Crystal, Space group, System, Method, Remark, Result, measured
LaSc2Si4, Immm, -, r²SCAN, -, longest Sc–neighbour distance in the first coordination sphere 2.890 Å, -
NbMn2Ga, Fm-3m, NM calculation, RPA@PBEsol, doubtful: it includes the strain energy of another functional's geometry, energy relative to the FM-initialized state 115.0 meV per Mn atom, -
RuCu5Al4, P3m1, -, SevenNet-l3i5 (machine-learned potential), -, lowest q = 0 optical phonon frequency ν_opt (minus sign if imaginary) 34.60 1/cm, -
MgCd2HgS4, I-42m, -, HSE, -, calculated direct band gap 2.222 eV; median photon energy hν for optical transitions 7.030 eV, -
TiCu2Ga5, I4/mmm, -, LDA, -, calculated energy gap 0.00 eV, -
Ti4NiGaN2, P-6m2, "ε_[1-100] = -1%, uniaxial", BLYP, -, D(E) averaged from about 0.2 eV below to about 0.2 eV above EF 0.743 states/eV per atom, -
Aurivillius-phase BBN, -, -, r²SCAN, doubtful: it includes the strain energy of another functional's geometry, E_form -2.50 eV per atom, -
Nb3WSeTe7, R3m, -, r2SCAN+rVV10, -, V/N 26.1 Å³/atom, -
BaLuCuFeO5, P4mm, "ε_[110] = -0.75%, uniaxial", GGA-PBEsol, not the ground state, V/N 12.2 Å³/atom, unstrained BaLuCuFeO5 (P4mm): volume 12.58 Å³/atom (diffraction)
ScZr8, P6/mmm, -, r²SCAN, -, calculated energy gap 0.00 eV, -
Mg4SSe3, P3m1, -, GGA-PBEsol, -, Voigt–Reuss–Hill shear modulus 15.21 GPa; VRH-averaged elastic modulus E 41.44 GPa; c11 72.71 GPa; c12 42.89 GPa; c13 37.38 GPa, -
H-type lanthanum pyrosilicate, P-1, "ε = +1.6% along [010], all other strain components zero", HSE, -, calculated direct band gap 6.814 eV, -
B4PAsSb2, Amm2, -, MACE-MPA-0 (machine-learned potential), -, B0 134 GPa, -
Co3NiAl2, Cm, +0.8% biaxial strain parallel to (100), GGA-PBEsol, -, magnetic moment 0.41 μB/atom, -
Ta2GaC, R-3m, -, PBEsol+SOC, -, D(E) averaged from about 0.2 eV below to about 0.2 eV above EF 0.472 states/eV per atom; ⟨vF⟩ 4.754 10⁵ m/s, -
Mo5CuAl4, P4/mmm, -, r²SCAN, -, D(E) averaged from about 0.2 eV below to about 0.2 eV above EF 0.626 states/eV per atom, -
MnNi5Zn6, Immm, -, GGA-PBEsol, without LO-TO splitting, maximum zone-center phonon frequency (no LO-TO splitting) 270 1/cm, -
CuIn4ScO8, F-43m, in the CuIn4AlO8 lattice, r²SCAN, -, calculated energy gap 0.00 eV, -
ScMnAsO, P4/nmm, uudd state, HSE03, -, largest local magnetic moment (spin contribution) 3.747 Bohr magnetons, -
Ca4PbBi2O2, Pmm2, -, GGA-PBEsol, doubtful: two programs disagree under PBEsol, lowest q = 0 optical phonon frequency ν_opt (minus sign if imaginary) 36.42 1/cm, -
LiICl2, P6_3/mmc, at 0.5 GPa, HSE, -, threshold energy for strong absorption (10 per micrometer) 4.369 eV; spectral reflectance at 589 nm 11.41 %; index of refraction n for 589 nm light 2.020; extinction coefficient at 589 nm 0.001; index of refraction n for 193 nm light 0.777; extinction coefficient at 193 nm 0.951, -
Ti4Ir2Co4NiPtAl4, I-42m, "ε_[001] = -2%, uniaxial", PBEsol+DMFT, -, max. long-lived d moment (PM state) 0.813 Bohr magnetons; instantaneous d-shell moment (maximum over sites) 1.562 Bohr magnetons; quasiparticle mass renormalization 2.106, -
PdSiSe3, C2/m, -, r2SCAN+rVV10, -, V/N 23.9 Å³/atom, -
magnesium scandium sulfide, R-3m, -, HSE06+D3, -, V/N 24.0 Å³/atom, MgSc2S4 (Fd-3m): volume 21.43 Å³/atom (diffraction)